DFT results

| Formula | Symmetry | Case | expt. | Method | Remark | Result |
|---|---|---|---|---|---|---|
| Ge<sub>5</sub>Si<sub>2</sub>C | Pm | As atom occupying a Ge lattice site (site 3 of 5), substitution level 1/20 | - | GFN1-xTB (tight binding) | doubtful: a missing or small moment may come from starting with too little spin, or none | density of states within about 0.4 eV of the Fermi energy 0.240 states/eV per atom |
| 3C-silicon carbide | - | W atom occupying a Si lattice site, substitution level 1/27 | undoped SiC (F-43m): band gap 2.42 eV (2 K) | hybrid DFT (HSE06) | - | theoretical widest band gap in the vicinity of the Fermi level 1.349 eV; theoretical ε(lowest unoccupied) − ε(highest occupied) 0.072 eV; net spin magnetisation per cell 2 Bohr magnetons; largest single-site spin moment (m<sub>max</sub>) 0.805 Bohr magnetons |
| Ba5Au2O8 | I4/mmm | neutral O interstitial, 30-atom cell | - | hybrid DFT (HSE06) | - | theoretical ε(lowest unoccupied) − ε(highest occupied) 0.000 eV; largest single-site spin moment (m<sub>max</sub>) 0.723 Bohr magnetons |
| MgB | R-3m | (11-20) slab, film 6.2 angstroms in thickness | - | DFT (r2SCAN) | - | avg. NN distance r<sub>NN</sub> 2.028 Å; separation of the film's two opposite outermost atomic planes 5.015 Å; smallest interatomic separation 1.603 Å |
| TaRbSBr<sub>4</sub> | C2 | neutral native Rb interstitial, 28-atom cell, chemical potentials of the pure elements | - | optB88-vdW | doubtful: it includes the strain energy of another functional's geometry | defect formation enthalpy ΔH<sub>f</sub> -0.91 eV |
| Pt<sub>8</sub>Sb | C2/m | - | - | WC | - | density of states within about 0.4 eV of the Fermi energy 0.954 states/eV per atom |
| Ga<sub>3</sub>N<sub>2</sub>P | R3 | neutral vacant N site (site 2 of 2), 24-atom cell, chemical potentials of the pure elements | - | DFT (LDA) | doubtful: it includes the strain energy of another functional's geometry | defect formation enthalpy ΔH<sub>f</sub> 2.21 eV |
| ordered HfS<sub>0.25</sub>Se<sub>1.5</sub>Te<sub>0.25</sub> | Cm | freestanding sheet, 2-layer | - | HSE06+D3 | - | theoretical bandgap 0.82 eV |
| AlInScN<sub>3</sub> | C2/c | - | - | DFT (r2SCAN) | - | formation enthalpy -1.05 eV per atom |
| La3CdAlS7 | P63 | neutral S interstitial, 24-atom cell, from the pure elements | - | PET-OMAD-S (machine-learned potential) | - | defect formation enthalpy ΔH<sub>f</sub> 1.03 eV |
| InAu<sub>8</sub> | C2/m | (100) slab, film 8.6 angstroms in thickness | - | DFT (r2SCAN) | - | surface formation energy 0.96 J m⁻² |
| BaLi<sub>2</sub>SiTe<sub>4</sub> | I-42m | (100) slab, film 7.5 angstroms in thickness | - | hybrid DFT (HSE06) | - | theoretical smallest valence-to-conduction band gap at the same k-point 2.479 eV |